DFT results

[r2SCAN+rVV10] Mg2Mn2SeTe3 [P-4m2] (remark: not the ground state): volume = 30.8 Å³/atom
[vdW-DF2] ordered MgS0.25Se0.75 [Pm-3m], -0.5% uniaxial deformation along [001]: volume = 21.1 Å³/atom
[PET-OMat-S (machine-learned potential)] Ca2LaSi6 [P6/mmm]: volume = 21.1 Å³/atom
[PBEsol] zinc-blende SnC [F-43m]: volume = 15.9 Å³/atom
[LDA] F (elemental fluorine) [R-3m]: volume = 11.9 Å³/atom
[r2SCAN] CN [Pnnm]: volume = 6.2 Å³/atom
[r2SCAN+D3(BJ)] ordered Cs0.5Rb0.5NaTiO3 [Amm2], +2.4% uniaxial deformation along [100]: volume = 15.3 Å³/atom
[LDA] Ag2Cu3Ir [P-3m1]: volume = 13.3 Å³/atom
[LDA] N5Ta4W [P-6m2]: volume = 10.4 Å³/atom
[PBEsol] B2TiW2 [P4/mbm]: volume = 11.1 Å³/atom
[r2SCAN] CaIn4Sb2 [C2/m]: volume = 27.4 Å³/atom
[r2SCAN+D3(BJ)] ordered Sn0.5Si0.5S0.5Se1.5 [Cm]: volume = 23.1 Å³/atom
[r2SCAN] KLiS2Sn [C2/m], at 1 GPa: volume = 25.3 Å³/atom
[MACE-MPA-0 (machine-learned potential)] MgPb2As2 [C2/m]: volume = 27.4 Å³/atom
[PBEsol] B2 cobalt monosilicide, +0.5% uniaxial deformation along [001]: volume = 10.4 Å³/atom
[PBEsol] Ti8Mg3Cd [C2/m]: volume = 18.1 Å³/atom
[rev-vdW-DF2] cubic perovskite strontium metasilicate: volume = 9.9 Å³/atom; vs observed: SrSiO3 (C2/c): volume = 14.87 Å³/atom (293 K, diffraction)
[rev-vdW-DF2] BiSb3STe5 [Pm]: volume = 32.9 Å³/atom
[PBEsol] Ta3ZrN4 [P-6m2]: volume = 10.9 Å³/atom
[r2SCAN+SOC] Zr2AlIn [I4/mmm]: volume = 20.6 Å³/atom
[r2SCAN] AlCHfZr [P-3m1]: volume = 17.0 Å³/atom
[HSE06] NiIrCo2 [F222]: volume = 12.2 Å³/atom
[r2SCAN] AgGaO4Zn2 [I-42m]: volume = 12.6 Å³/atom
[EAM (force field)] FeNiPt2 [P4/mmm]: volume = 12.7 Å³/atom
[r2SCAN] Ga4HfSb4Ta3 [I4mm]: volume = 19.6 Å³/atom
[SCAN+rVV10] AlBN2 [Cm], (010) biaxial strain, ε = -0.5%: volume = 8.5 Å³/atom
[HSE06+D3(BJ)] I6SnSr2 [C2/m]: volume = 41.8 Å³/atom
[r2SCAN] FePt2Zn [P4/mmm]: volume = 14.0 Å³/atom
[r2SCAN+D3(BJ)] AgGaS2 [P3m1]: volume = 18.5 Å³/atom; vs observed: AgGaS2 (I-42d): volume = 21.15 Å³/atom (diffraction)
[optB88-vdW] ZrSnO4 [Cmmm], at 2 GPa: volume = 12.7 Å³/atom
[PET-OMAD-S (machine-learned potential)] ordered Sn0.5Si0.5PbO4 [Cmmm]: volume = 12.0 Å³/atom
[PBEsol] Br2ClK3 [P-3m1]: volume = 33.6 Å³/atom